Simulation summary

W9Ge6Si10Sb2 (Cm, No. 8), two solute atoms near each other by PET-MAD-S 1.6 (machine-learned potential) -> binding energy Eb of the defect pair (negative for attraction) -0.194 eV
Ta2Nb3CN4 (I4/mmm, No. 139) by PET-OMat-S (machine-learned potential) -> volume per atom 11.1 A^3/atom
TiGeO4 (Cmmm), neutral O vacancy (next to 2 Ge and 1 Ti), 24-atom cell by r²SCAN -> calculated widest gap in the density of states around EF 0.473 eV, calculated energy separation between the highest filled and lowest empty states 0.473 eV
ordered Hf0.5Ti0.5S2 (P2/m, No. 10), two-dimensional crystal, number of layers: 2 by PBE+D3(BJ) -> mean nearest-neighbour distance 2.448 Å, thickness t measured between outermost atomic centres 8.597 Å, mean layer spacing 5.672 Å
WVSe2Te2 (P-6m2, No. 187), Sb(Se) defect, 1 of 8 replaced by DFT-LDA (remark: doubtful: it includes the strain energy of another functional's geometry) -> substitution energy 1.87 eV
1T-RhTe2 by GGA-PBEsol -> lattice parameter a 3.907 Å, unit cell dimension c 5.299 Å, theoretical density 8.487 g/cm³, mean nearest-neighbour distance 2.635 Å, smallest interatomic separation 2.635 Å; vs measured: a = 3.92, c = 5.41 Å (CdI2 type, high-temperature form), density 8.26 g/cm³ (X-ray density)
ordered TiGe0.5Si1.5 (C2, No. 5) by GGA-PBE -> lattice parameter a 4.869 Å, b 8.371 Å, unit cell dimension c 4.954 Å
YCBr (C2/m, No. 12), two-dimensional crystal, 1-layer slab by MACE-MPA-0 (machine-learned potential) (remark: doubtful: it includes the strain energy of another functional's geometry) -> formation energy per atom -1.21 eV atom⁻¹
TaVB4 (Immm, No. 71) by GGA-PBE -> D(E) averaged from about 0.4 eV below to about 0.4 eV above EF 0.388 states/eV per atom, GH 222.9 GPa, modulus of elasticity (Hill average) 532.8 GPa, largest normal-mode wavenumber at the simulation cell's Brillouin-zone center 865.9 cm^-1, direction-averaged Drude plasma frequency 5.934 eV, ρ0λ averaged over transport directions 7.702 10⁻¹⁶ Ω m²
Rb2N2O3S3 (Pm, No. 6) by GGA-PBEsol -> volume per atom 21.8 A^3/atom
TiNb2MoN4 (P-6m2, No. 187), Bi(Mo) defect, 1 of 4 replaced by r²SCAN -> substitution energy 6.62 eV
GaN, film with its surfaces parallel to the (10-10) planes, around 8 angstroms thick, outermost gallium swapped out for scandium by GGA-PBEsol -> ionisation energy 3.67 eV
LaPtGe (I41md), (110) surface, 4.6 Å film by r2SCAN+rVV10 -> D(E) averaged from about 0.2 eV below to about 0.2 eV above EF 0.540 states/eV per atom
YCI (C2/m), sheet, 2 layers by DFT-LDA -> D(E) averaged from about 0.2 eV below to about 0.2 eV above EF 0.256 states/eV per atom
MoP4 (C2/c, No. 15) by GGA-PBEsol -> formation energy per atom -0.41 eV atom⁻¹
LiBO2(110) surface (I-42d, No. 122), 7.4 Å slab by GGA-PBE -> surface energy γ 0.72 J m⁻²
Co2GeSi (P21), (100) surface, 9.1 Å film by GGA-PBEsol (remark: doubtful: it includes the strain energy of another functional's geometry) -> surface energy γ 1.79 J m⁻²
AlSb (P3m1, No. 156), biaxially strained by -0.75% in the (0001) plane by r²SCAN -> calculated widest gap in the density of states around EF 1.427 eV, calculated energy separation between the highest filled and lowest empty states 1.427 eV; vs measured: unstrained AlSb (phase not stated): band gap 1.6 eV (indirect, conduction minimum at X)
CoPd(10-10) surface (R-3m, No. 166), 3.8 Å slab by GGA-PBEsol -> work function φ 4.81 eV
SnPt2S6 (P-3m1, No. 164), V(S)^0 defect (site 3 of 3), supercell size: 36 atoms, reference: pure elements by PBE+D3(BJ) -> formation energy E_f 2.17 eV
GaS (P63mc), sheet, 1 layer by PBE0@PBE -> ionisation energy 7.21 eV; vs measured: GaS (P63/mmc): ionisation energy 6.5 eV (ultraviolet photoemission in ultrahigh vacuum)
AgCrSeTe (R3m, No. 160) by GGA-PBEsol -> magnetic moment 0.75 μB/atom
TiZrS2Se2 (P-3m1, No. 164), V(Ti)^0 defect, periodic cell with 24 atoms by DFT-LDA -> D(E) averaged from about 0.4 eV below to about 0.4 eV above EF 0.446 states/eV per atom
3R-MoSe2 (R3m), sheet, 3 layers by HSE (remark: doubtful: the step to a band edge, which was taken from another method's bands, may not hold here) -> calculated direct gap Eg,dir 1.980 eV; vs measured: bulk MoSe2 (2H, P63/mmc): smallest direct gap 1.69 eV (single crystal, 77 K, A exciton series limit, E perpendicular to c, exciton absorption series)